DFT results

SiAl2 (P6222) / PET-OMat-S (machine-learned potential) / cell volume per atom 16.0 A^3/atom
trigonal Zr3Mn8Si (P3m1, trigonal), -1.2% uniaxial strain along [0001] / CHGNet 0.3.0 (machine-learned potential) / cell volume per atom 13.6 A^3/atom
rhombohedral In4Ga3As7 (R3m, rhombohedral), R3m order with 29% unlike pairs / GGA-PBE / cell volume per atom 27.1 A^3/atom
FeSb2S4 (Pnma), at 3 GPa / PET-OMAD-S (machine-learned potential) / cell volume per atom 18.2 A^3/atom [expt.: FeSb2S4 (Pnma) at ambient pressure: volume 21.77 Å³/atom (diffraction)]
monoclinic Li5GeP3 (C2/c, monoclinic) / GGA-PBE / cell volume per atom 16.7 A^3/atom
trigonal HfSiO4 (P321, trigonal) / MACE-MPA-0 (machine-learned potential) / cell volume per atom 20.6 A^3/atom [expt.: HfSiO4 (I41/amd): volume 10.73 Å³/atom (diffraction)]
trigonal W2Mo (P-3m1, trigonal) / PET-OMat-S (machine-learned potential) / cell volume per atom 16.0 A^3/atom
orthorhombic CTiO4 (Pmn21, orthorhombic) / SevenNet-l3i5 (machine-learned potential) / cell volume per atom 13.6 A^3/atom